Formula & Space group & System & Theory & Remark & Result & experiment \\
\hline
RhS2 & Pnnm & - & PBE & - & average DOS within approximately ±0.2 eV of the Fermi level 0.726 states/eV per atom & - \\
tetragonal BaCaZr₂O₆ & P4/mmm, No. 123 & - & HSE03 & - & computed minimum direct band gap 4.937 eV & - \\
trigonal PbGe₁₅ & P3m1, No. 156 & - & PET-OMat-S (machine-learned potential) & - & K_0 51 GPa & - \\
rhombohedral PbMgS₂ & R3̄m, No. 166 & - & MACE-MPA-0 (machine-learned potential) & - & Voigt–Reuss–Hill shear modulus 31.78 GPa; VRH Young's modulus 80.96 GPa; elastic modulus C11 92.99 GPa; elastic modulus C12 39.50 GPa; elastic modulus C13 40.47 GPa; elastic modulus C33 111.7 GPa & - \\
LaAu & Cmcm & at 0.5 GPa & PBEsol & - & lattice constant a 3.929 Å; unit cell dimension b 11.33 Å; unit-cell edge length c 4.742 Å; crystal density 10.57 g/cm³; mean nearest-neighbour distance 3.098 Å; min. Au–1NN distance 3.064 Å & LaAu (Cmcm): a = 3.95, b = 11.2, c = 4.78 Å (on the paper's own axes) \\
hexagonal MoSn₂ & P6₂22, No. 180 & - & WC & - & computed minimum direct band gap 0.332 eV & - \\
filled skutterudite LaRu₄P₁₂ & - & under uniaxial strain of -1% in the [001] direction & PBEsol & - & average DOS within approximately ±0.4 eV of the Fermi level 0.201 states/eV per atom; energy relative to the unstrained structure 1.212 meV atom⁻¹; σ (uniaxial, tension positive) -2.593 GPa & - \\
Pb2ZrTiO6 & P4/mmm & - & PBE & doubtful & average electron effective mass 0.28 m_e & - \\